DFT results

When ZrNiSi in I4/mmm is calculated with MACE-MPA-0 (machine-learned potential) (remark: without LO-TO splitting), the highest phonon wavenumber at q = 0 (without LO–TO splitting) is 315 1/cm.
When Ti2Sn in P63/mmc (+3% biaxial strain in the (0001) plane, other dimensions held) is calculated with PET-OMat-S (machine-learned potential) (remark: without LO-TO splitting), the highest phonon wavenumber at q = 0 (without LO–TO splitting) is 268 1/cm.
When tetragonal GaPt₂Hf₂Sb in I4̄2d is calculated with DFT (PBEsol) (remark: without LO-TO splitting), the highest phonon wavenumber at q = 0 (without LO–TO splitting) is 202 1/cm.
When orthorhombic Zn₃TeS₂ in I2₁2₁2₁ is calculated with PET-OMat-S (machine-learned potential) (remark: without LO-TO splitting), the highest phonon wavenumber at q = 0 (without LO–TO splitting) is 309 1/cm.
We ran r2SCAN meta-GGA on Ba2AuO2Br in R-3m (remark: without LO-TO splitting) and found that its highest phonon wavenumber at q = 0 (without LO–TO splitting) is 586 1/cm.
When baddeleyite-type HfO₂ (-2.4% uniaxial deformation along [100]) is calculated with r2SCAN meta-GGA (remark: without LO-TO splitting), the highest phonon wavenumber at q = 0 (without LO–TO splitting) is 789 1/cm. As measured, unstrained HfO2 (P21/c) has a highest zone-centre phonon of 773 cm⁻¹ (Raman scattering).
We ran r2SCAN meta-GGA on trigonal CuAg₂Pt₃ in P3̄m1 ([112̄0] axis strained by +2%, remaining dimensions unchanged) (remark: without LO-TO splitting) and found that its highest phonon wavenumber at q = 0 (without LO–TO splitting) is 230 1/cm.
We ran r2SCAN meta-GGA on Mg4LaY in F-43m (-4.5% biaxial strain in the (110) plane, other dimensions held) (remark: without LO-TO splitting) and found that its highest phonon wavenumber at q = 0 (without LO–TO splitting) is 363 1/cm.